First-principles data

1. MgZnSiS4 (space group Imma): r²SCAN average volume per atom 18.3 Å^3/atom
2. SnIn2CaO6 (space group #146), pressurized to 9 GPa: HSE06 average volume per atom 12.3 Å^3/atom
3. ordered Zr0.5Ti0.5O2 (space group #5), (001)-plane biaxial strain: +1.5%: PBEsol average volume per atom 13.0 Å^3/atom
4. Cu2PdCoN (space group #123): PBEsol average volume per atom 10.9 Å^3/atom
5. GaAl4SbAs4 (space group Imm2), at 6 GPa: GFN1-xTB (tight binding) average volume per atom 21.2 Å^3/atom
6. VTaMo2C4 (space group #166): HSE06 average volume per atom 10.0 Å^3/atom
7. CsIrS2 (space group P-3m1): MS1 average volume per atom 22.9 Å^3/atom
8. Ti5In (space group #187), pressurized to 10 GPa: r²SCAN average volume per atom 16.8 Å^3/atom
9. ordered Cd0.625Hg0.125Zn0.25Se (space group #156): Stillinger-Weber (force field) average volume per atom 26.4 Å^3/atom
10. Cs4H4TeSSe2 (space group #8): PBEsol average volume per atom 33.0 Å^3/atom
11. CaCu2SiTe4 (space group I-42m): LDA average volume per atom 28.4 Å^3/atom
12. L12 Pd3Ti, (001)-plane biaxial strain: +2%: SevenNet-l3i5 (machine-learned potential) average volume per atom 15.4 Å^3/atom; vs expt.: unstrained Pd3Ti (Pm-3m): volume 13.94 Å³/atom (diffraction)
13. NbLaSr2O6 (space group #225): r²SCAN+D3(BJ)-ATM average volume per atom 15.8 Å^3/atom
14. GdNbO4 (space group I41/amd): SevenNet-l3i5 (machine-learned potential) average volume per atom 15.5 Å^3/atom
15. AlNiGe (space group #216): r²SCAN+SOC average volume per atom 14.6 Å^3/atom
16. AlAsSiSe (space group #156), +2% strain applied along the [11-20] axis: HSE06+D3 average volume per atom 24.5 Å^3/atom
17. YTiO (space group P4/nmm): r²SCAN average volume per atom 15.4 Å^3/atom
18. Ti2HfGeO8 (space group #71): r²SCAN average volume per atom 10.7 Å^3/atom
19. AlWSeS3 (space group #38): SOGGA average volume per atom 19.1 Å^3/atom
20. Al2ScPd2 (space group C2/m): HSE06 average volume per atom 16.8 Å^3/atom
21. In4N2PAs (space group I-42m): PET-OMAD-S (machine-learned potential) average volume per atom 20.6 Å^3/atom
22. RuHf2 (space group #123): LDA average volume per atom 17.5 Å^3/atom
23. K4SiCN4 (space group #12): HSE06 average volume per atom 20.4 Å^3/atom
24. Mg3K2GeP4 (space group #21): PBEsol average volume per atom 24.1 Å^3/atom